DFT results

When Cs₃Bi₅Cu₂S₁₀ in Pnnm, orthorhombic is calculated with r²SCAN+rVV10, the copper 3d band centre (filled states only, valence band top at zero) is -1.47 eV, the per-atom electron population of the occupied S(3p) states is 4.8 and the sulfur 3p band centre (filled states only, valence band top at zero) is -2.97 eV.

We ran DFT (r2SCAN) on Tl2SrCu2F7 in I4/mmm and found that its net magnetization is 0.08 μ_B/atom.

We ran DFT (r2SCAN) on BaSm₂O₄ in Pnma, orthorhombic and found that its elastic stiffness constant C44 is 57.0 GPa, its elastic stiffness constant C55 is 52.5 GPa and its elastic stiffness constant C66 is 50.2 GPa.

We ran DFT (r2SCAN) on ScZrCu₂ in Cmcm, orthorhombic and found that its mean atomic volume is 17.2 Å³ per atom.

We ran DFT (r2SCAN) on ScHfZn6 in Amm2 and found that its minimum Zn–Zn interatomic distance is 2.62 Å, its closest Hf–Zn contact distance is 2.79 Å and its closest Sc–Zn contact distance is 2.81 Å.

When PuMoF₆ in C2/m, monoclinic is calculated with r²SCAN+U, the magnitude of ms(Pu) with SOC is 4.35 Bohr magnetons, the magnitude of ms(Mo) with SOC is 1.71 Bohr magnetons and the total spin magnetic moment with spin-orbit coupling is 7.86 μB per formula unit.

When Sc₄AuC₂As in P-6m2, hexagonal is calculated with DFT (r2SCAN), the total spin magnetic moment with spin-orbit coupling is 0.12 μB per formula unit.

When SnWO₄ (stannous tungstate) in Cmmm, orthorhombic is calculated with DFT (r2SCAN), the average spin moment per W atom including induced moments is 0.37 Bohr magnetons.

We ran r²SCAN+rVV10 on C₄H₁₂O₆P₂ in P-1, triclinic and found that its conduction-band effective mass at 31° from [1−11] is 0.83 m0, its effective mass of electrons at an angle of 21° to the normal of the ab plane is 0.86 m0 and its conduction-band effective mass at 14° from [110] is 2.2 m0.

When C₁₃H₁₃Cl₂NO in P2₁, monoclinic is calculated with r²SCAN+rVV10, the conduction-band effective mass along c is 4.7 m0 and the effective mass of electrons along the crystallographic b axis is 9.1 m0.

We ran DFT (r2SCAN) on Zr6CrTe2 in P-62m and found that its ΔEf is -0.49 eV/atom.

When ZrTa2Ru in Immm is calculated with DFT (r2SCAN) (remark: metallic, and in good metals electrons carry most of the heat), the bulk-to-shear modulus ratio is 2.20, the longitudinal elastic wave velocity (vl) is 4.92 km/s, the transverse wave speed cT is 2.62 km/s, the average speed of sound is 2.93 km/s, the Debye temperature θD is 334 K and the theoretical minimum κL is 0.83 W/m·K.

When Pt₅Sb₂ in Cmcm, orthorhombic is calculated with DFT (r2SCAN), the calculated band gap is 0.00 eV.

When V3Pd4 in P6/mmm is calculated with DFT (r2SCAN), the hyperbolic bandwidth is 0.00 eV and the average interband dielectric loss factor ε″ over the 800–2500 nm band is 47.

When YRh₄Sn₃ in R-3m, rhombohedral is calculated with DFT (r2SCAN), the mean atomic volume is 17.9 Å³ per atom.

We ran r²SCAN+rVV10 on C₆H₁₂CuN₂O₄ in P2₁/c, monoclinic and found that its mean atomic volume is 8.0 Å³ per atom. Experimentally, it has a volume of 8.45 Å³/atom (123 K, diffraction).

When KPuF₆ in P-31c, trigonal is calculated with r²SCAN+U, the mean atomic volume is 19.7 Å³ per atom.

When Ni₂PtAu in P4/mmm, tetragonal is calculated with DFT (r2SCAN), the magnitude of ms(Ni) with SOC is 0.82 Bohr magnetons, the magnitude of ms(Pt) with SOC is 0.38 Bohr magnetons and the total spin magnetic moment with spin-orbit coupling is 1.89 μB per formula unit.

When La₄CSb₂ in I4/mmm, tetragonal is calculated with r²SCAN+rVV10, the unscreened Drude plasma energy is 2.89 eV, the lowest principal unscreened plasma frequency is 2.76 eV, the ħω of the lowest plasmon is 12.31 eV, the solar-weighted absorptance of an optically thick sample is 60 %, the luminous transmittance T_lum for a 10 nm thin film is 39 % and the hyperbolic bandwidth is 0.00 eV.

We ran DFT (r2SCAN) on AuGa in I4/mcm, tetragonal and found that its avg. Bader vol. (Au) is 28.9 Å³ and its avg. Bader vol. (Ga) is 14.7 Å³.

We ran r²SCAN+rVV10 shifted to the HSE06 gap on C₁₄H₁₂BrF₃O₂ in P2₁, monoclinic and found that its energy at which direct absorption first reaches 1 per micrometre is 5.04 eV, its calculated absorption edge offset above Eg is 0.02 eV, its energy at which direct absorption first reaches 10 per micrometre is 5.08 eV, its coefficient of direct absorption for 589 nm light is 0.00 per μm and its maximum theoretical PV efficiency for a 0.5-micrometer-thick absorber (direct absorption only) is 0.0 %.

We ran r²SCAN+rVV10 on BiSn₂Te₃ in Immm, orthorhombic and found that its real part ε1 of the complex permittivity for 633 nm light is -24 and its imaginary part of the dielectric constant at a wavelength of 633 nm is 30.

When Sc2Hf4Sn3N3 in C2/c is calculated with DFT (r2SCAN), the Drude plasma energy ħΩ_p is 4.31 eV, the r.m.s. Fermi speed is 5.67 ×10⁵ m/s, the ρ0 × λ is 16.6 ×10⁻¹⁶ Ω m², the ωp,min is 2.98 eV, the Drude plasma energy (maximum over directions) is 4.86 eV and the resistivity × MFP along the best axis is 13.9 ×10⁻¹⁶ Ω m².

When LaCr₄Am₃O₁₂ in Pm, monoclinic is calculated with r²SCAN+U, the avg. Bader vol. (La) is 16.9 Å³, the avg. Bader vol. (Cr) is 7.3 Å³, the avg. Bader vol. (Am) is 16.6 Å³ and the avg. Bader vol. (O) is 11.2 Å³.

When Cs₂CePr₂Se₆ in C2/m, monoclinic is calculated with r²SCAN+rVV10, the density of states effective mass for electrons is 31 m0, the 300 K effective density of conduction-band states NC is 4.3e+21 cm⁻³, the ΔE to next CB is 0.15 eV, the hole mass is 1.7 m0, the hole DOS mass mdh is 4.1 m0 and the VB effective density of states at room temperature is 2.1e+20 cm⁻³.

When C₁₂H₈MnN₂Se₃Sn in P-1, triclinic is calculated with r²SCAN+rVV10, the hole effective mass at 19° from the c axis is 16 m0 and the hole effective mass at 15° from [1−10] is 32 m0.

We ran DFT (r2SCAN) on Mg₂Rh₂As in P4/mbm, tetragonal and found that its volume-specific absorption cross-section σ_abs/V of a small sphere in H₂O (400–700 nm) is 19 μm²/μm³ and its volume-specific absorption cross-section σ_abs/V of a small sphere in H₂O (700–1350 nm) is 7.5 μm²/μm³.

We ran DFT (r2SCAN) on Ba10Ge7O3 in P-6m2 and found that its ε2^inter(3 eV) is 8.8 and its ε2^inter(5 eV) is 6.5.

We ran r²SCAN shifted to the HSE06 gap on SrHfSiO₅ in C2/c, monoclinic and found that its refractive index (589 nm, nearly ⊥ bc plane) is 1.77, its real part of the refractive index for E ∥ b at 589 nm is 1.81 and its principal refractive index at 589 nm (axis inclined 7° to c) is 1.83.

When BaB₂S₄ in Cc, monoclinic is calculated with r²SCAN shifted to the HSE06 gap, the RI at 589 nm (vibration direction 47° from a) is 2.18, the real part of the refractive index for E ∥ b at 589 nm is 2.27 and the principal refractive index at 589 nm (axis inclined 27° to c) is 2.30.

When Li2SmGdF8 in I-4 is calculated with DFT (r2SCAN), the ΔEf is -4.02 eV/atom.

We ran r²SCAN+U on In₅Np₂Cl₁₂ in C2/m, monoclinic and found that its magnitude of ms(Np) with SOC is 3.60 Bohr magnetons and its total spin magnetic moment with spin-orbit coupling is 6.77 μB per formula unit.